- Li5Au8Sn3 (No. 221): isotropic Eliashberg theory in r2SCAN r2SCAN superconducting transition temperature from isotropic Eliashberg theory 1.5 K
- Ca2MgAl2 (No. 71): r²SCAN formation energy -0.19 eV/atom
- SrCdSiS4 (No. 40): r2SCAN+rVV10 density 3.57 g/cc, decomposition energy (negative if stable) -17 meV/atom, cohesion energy 4.25 eV/atom [experimental value: SrCdSiS4 (orthorhombic): density = 3.559 g/cm³ (single crystal, calculated from X-ray cell)]
- SrBi2Al2O7 (I4/mmm): r²SCAN cell volume per atom 12.6 Å3/atom
- AuScO2 (R-3m): G0W0 from r2SCAN (with r2SCAN's spin-orbit coupling added) calculated G0W0+SOC direct band gap 3.17 eV, calculated G₀W₀+SOC gap difference E_g(direct) − E_g(fundamental) 0.00 eV
- Nb6Cu4Ga3 (No. 19): r²SCAN density 8.69 g/cc, decomposition energy (negative if stable) 21 meV/atom, cohesion energy 5.07 eV/atom, DOS(E_F) 0.64 per eV per atom
- Lu2MoO6 (C2/c): r²SCAN formation energy -3.16 eV/atom
- SrNi2Ge (No. 194): r²SCAN ω_p,min over all directions 1.66 eV, maximum plasma frequency over all directions 6.37 eV, root mean square Fermi velocity 6.09 10⁵ m/s, product of bulk resistivity and electron mean free path 11.0 10⁻¹⁶ Ω m², resistivity–mean free path product along the most favorable axis 7.7 10⁻¹⁶ Ω m², ρ × λ (worst-case axis) 88.1 10⁻¹⁶ Ω m²
- Lu2Ir2Ga (Immm): r2SCAN+rVV10, from the Fermi surface mean free-carrier plasma frequency ω_pl 3.97 eV
- Li2AuAlAs2 (No. 72), gap: HSE06, wavelength: 589, thickness: 500: r2SCAN+rVV10 with independent particles and HSE06's gap difference in optical absorption threshold between polarizations 0.92 eV, α at λ = 589 nm 15.56 per μm, photovoltaic efficiency limit for an absorber thickness of 500 nm 25.1 %, high-frequency dielectric constant ε_∞ in the independent-particle approximation 12.86
- RbCd2 (No. 74): LDA density 5.72 g/cc, DOS(E_F) 0.56 per eV per atom
- Ca3MgTiN4 (No. 2): r²SCAN density 3.15 g/cc, decomposition energy (negative if stable) 11 meV/atom, cohesion energy 4.84 eV/atom
- post-perovskite CaIrO3: r2SCAN+rVV10 density 8.33 g/cc, decomposition energy (negative if stable) -10 meV/atom, cohesion energy 5.62 eV/atom, DOS(E_F) 0.24 per eV per atom
- H3AsO3 (No. 148): the Bethe-Salpeter equation for an X-ray absorption spectrum (on r2SCAN's bands) X-ray absorption cross section at the first maximum of the oxygen K edge from the Bethe–Salpeter equation 2.084 Mb
- Ba2PbBrCl5 (No. 8): r²SCAN density 4.18 g/cc, decomposition energy (negative if stable) 26 meV/atom, cohesion energy 3.99 eV/atom
- TiSnF6 (R-3): a fit to the RPA's screening (on r2SCAN's bands) range-separation parameter 1.28 Å⁻¹
- CaGe2As2S2 (No. 164): HSE06 calculated minimum direct band gap 1.32 eV
- TaSCl2 (No. 12): r2SCAN+rVV10 calculated band gap E_g 0.07 eV
- CaAl2ThO6 (No. 31): PBEsol, harmonic minimum PBEsol ω_opt at Γ (< 0 if imaginary) 85 cm-1, highest Γ-point phonon frequency without LO-TO splitting (PBEsol) 738 cm-1, lowest phonon frequency at cell-doubling q-points (PBEsol, negative if imaginary) 74 cm-1, most negative phonon frequency (PBEsol, 0 if no imaginary modes) 0 cm-1, PBEsol highest phonon frequency ω_max 746 cm-1, average phonon frequency (PBEsol) 383 cm-1
- Mg(BF4)F (C2/c): r²SCAN high-frequency dielectric constant ε_∞ 1.83
- Cu2Be (No. 139): PBEsol logarithmic average phonon frequency ω_log 22.9 meV, λ⟨ω²⟩ 285 meV²
- Bi(TeO3)F (No. 14): r2SCAN+D4 density 7.35 g/cc, decomposition energy (negative if stable) 31 meV/atom
- TlOCl (No. 59): r²SCAN average intralayer effective mass of electrons at the r²SCAN level 0.26 m_0
- MnVTe2 (No. 166), element: V: PBEsol+U+V average linear-response Hubbard U 5.62 eV, average metal–ligand intersite Hubbard V from linear response 0.22 eV, fraction of d character at the top of the valence band in PBEsol+U+V 6 %
- β-ScO(OH): r2SCAN+rVV10 calculated band gap E_g 4.90 eV
- SrOsB4 (No. 65): a learned potential, Reuss's bound at 300 K, on a structure that the potential relaxed and DFT didn't bulk modulus in the Reuss approximation at 300 K computed with a machine-learned force field 181 GPa
- Ti(N3)Cl3 (No. 2): r2SCAN+D4 electric field gradient V_zz at the Cl site -6.83 10²¹ V/m², Cl quadrupolar asymmetry parameter η_Q 0.93, pure quadrupole resonance frequency of ³⁵Cl 7.67 MHz, C_Q(³⁵Cl) 13.50 MHz
- Li2AgSb (No. 225): HSE06 formation energy -0.47 eV/atom
- 6R-PbI2: r2SCAN+rVV10 conduction-band effective mass 0.40 m_0
- LiSrSb (No. 187): r2SCAN+rVV10 cell volume per atom 28.4 Å3/atom [experimental value: LiSrSb (Pnma): volume = 27.29 Å³/atom (diffraction)]
- LaMgZn2 (No. 123): r²SCAN formation energy -0.20 eV/atom
- Be2B (P4/nmm): r²SCAN cell volume per atom 7.5 Å3/atom [experimental value: Be2B (Fm-3m): volume = 8.49 Å³/atom (diffraction)]